Q: What does DFT (LDA) give for the (11-20) surface of Ga3Al2P3As2 [R3m] (5.8 Å film)?
A: The mean nearest-neighbour distance is 2.351 angstrom, the slab thickness between the outermost nuclei is 4.487 angstrom and the shortest interatomic distance is 2.300 angstrom.

Task: estimate the DFT-PBE result for the C<sub>N</sub> defect (site 3 of 4) in AlScY<sub>6</sub>N<sub>8</sub> [C2/m] (6.25% C doping).
Answer: calculated gap between the highest occupied and lowest unoccupied levels 0.020 eV

Q: What does DFT-PBE give for ordered PtSi<sub>0.25</sub>Ge<sub>0.75</sub> [Pm]?
A: The density of states within about 0.4 eV of the Fermi energy is 0.266 states/eV per atom.

Task: estimate the PBE0 result for SnSi<sub>2</sub>(101) surface [I4<sub>1</sub>/amd] (hydrogen-terminated film, 8.0 Å thick).
Answer: ionization energy 5.15 eV

Q: What does DFT (LDA) give for PbBr<sub>2</sub> [P6<sub>3</sub>mc]?
A: The calculated maximum bandgap in the neighbourhood of the Fermi energy is 2.268 eV and the calculated gap between the highest occupied and lowest unoccupied levels is 2.268 eV.
When PbBr2 (Pnma) is measured, the optical gap is 3.93 eV (8 K, two-photon excitation spectroscopy).

Q: What does r2SCAN+rVV10 give for FeLiP(100) surface [P4/nmm] (film thickness 3.7 Å) (remark: doubtful)?
A: The work function φ is 3.96 eV.

Task: estimate the DFT-PBE result for BiPd<sub>2</sub>Sb [P-6m2].
Answer: lattice parameter a 4.215 angstrom and unit-cell parameter c 5.778 angstrom

Task: estimate the DFT (LDA) result for a neutral Se vacancy (site 1 of 3) in In3GaTeSe3 [P3m1] (32-atom cell, from the pure elements) (remark: doubtful: it includes the strain energy of another functional's geometry).
Answer: defect formation energy 2.59 eV

Task: estimate the DFT-r2SCAN result for Zn<sub>2</sub>NiPt(110) surface [Pmmm] (film thickness 4.3 Å).
Answer: work function φ 4.71 eV

Task: estimate the LAK result for Bi2SSb2SeTe4 [Cm].
Answer: hole conductivity effective mass (directional harmonic mean) 0.427 mₑ

Task: estimate the DFT (LDA) result for the V<sub>S</sub><sup>0</sup> defect (site 2 of 3) in Na<sub>6</sub>S<sub>5</sub>O [P31m] (36-atom cell, chemical potentials of the pure elements) (remark: doubtful: it includes the strain energy of another functional's geometry).
Answer: defect formation energy 0.83 eV

Q: What does vdW-DF-cx give for Ti<sub>4</sub>CN(100) surface [I-4m2] (film thickness 8.3 Å) (remark: doubtful: it includes the strain energy of another functional's geometry)?
A: The surface energy σ is 2.27 J/m^2.

Task: estimate the DFT-PBE result for GaAlIn2Sc2N6 [Pm].
Answer: mean interatomic distance between gallium and its 6 nearest neighbouring atoms 2.192 angstrom and mean interatomic distance between aluminum and its 6 nearest neighbouring atoms 2.148 angstrom

Q: What does WC give for a neutral Ti vacancy in ZrTi3N4 [Pm-3m] (32-atom cell, from the pure elements) (remark: doubtful: it includes the strain energy of another functional's geometry)?
A: The defect formation energy is 3.69 eV.

Task: estimate the B3LYP result for the Ce<sub>Sn</sub> defect (6-fold site) in Sn<sub>3</sub>N<sub>4</sub> [I4<sub>1</sub>/amd] (substituted fraction x = 1/12).
Answer: calculated maximum bandgap in the neighbourhood of the Fermi energy 1.837 eV and calculated gap between the highest occupied and lowest unoccupied levels 1.837 eV
Experimentally, undoped Sn3N4 (γ, spinel, Fd-3m) has a band gap of 1.6 eV (direct, approximate).

Q: What does DFT-PBEsol give for the V<sub>Al</sub><sup>0</sup> defect (next to 6 Al and 8 Cu) in Al<sub>3</sub>Cu<sub>2</sub>Co [P4/mmm] (24-atom simulation cell)?
A: The mean radial shift ⟨Δr⟩ of the defect's first neighbours (negative if inward) is -0.080 angstrom and the maximum host-atom displacement is 0.142 angstrom.